First-principles data

We ran PBE+U on Li<sub>3</sub>Cd<sub>2</sub>VO<sub>6</sub> in #12 and found that its heat of formation is -1.96 eV per atom.

When a sheet of SnS2 is calculated with PW91, the calculated smallest direct gap is 1.722 eV.

We ran DFT (PBE) on AlGa<sub>2</sub>P<sub>3</sub>O<sub>12</sub> in #5 (+3% uniaxial deformation along [010]) and found that its cell volume per atom is 13.9 A^3/atom.

When GaAlO<sub>3</sub> in #8 ((100) plane strained biaxially by +2%) is calculated with BLYP+D3(BJ), the harmonic average of the effective mass of holes over crystal directions is 3.687 mₑ.

We ran GFN1-xTB (tight binding) on InGa<sub>2</sub>N<sub>3</sub> in #156 and found that its cell volume per atom is 14.2 A^3/atom.

We ran DFT (PBEsol) on AlB<sub>4</sub>N<sub>3</sub>Sb<sub>2</sub> in #8 and found that its avg. NN distance at the Sb site (2 neighbors) is 2.578 Å.

We ran HSE06@PBE on Zn<sub>2</sub>STe in #156 ((11-20) plane strained biaxially by -2.25%) and found that its calculated smallest direct gap is 1.026 eV.

We ran DFT (PBEsol) on ScInN<sub>2</sub> in #123 and found that its elastic tensor component C<sub>33</sub> is 309.9 GPa and its elastic tensor component C<sub>44</sub> is 129.8 GPa.

Experimentally, Mo3Ga (Pm-3n) has a volume of 15.05 Å³/atom (2 K, diffraction). When A15 Mo<sub>3</sub>Ga is calculated with DFT (PBEsol), the cell volume per atom is 14.8 A^3/atom.

We ran PBE+rVV10L on InGaAs<sub>2</sub> in #38 (remark: doubtful: it includes the strain energy of another functional's geometry) and found that its heat of formation is -0.24 eV per atom.

We ran DFT (PBEsol) on Na<sub>5</sub>InSe<sub>2</sub>S<sub>2</sub> in #4 (-0.5% uniaxial deformation along [001]) and found that its conduction-band effective mass is 0.23 mₑ.

When HfSeTe in #12 (-1% uniaxial deformation along [010]) is calculated with PBE+D3(BJ), the cell length a is 14.29 Å, the length of lattice vector b is 3.768 Å, the lattice parameter c is 6.600 Å, the mass density is 8.010 g/cc, the average nearest-neighbor distance is 2.729 Å and the shortest bond length from Te to its first coordination sphere is 2.882 Å.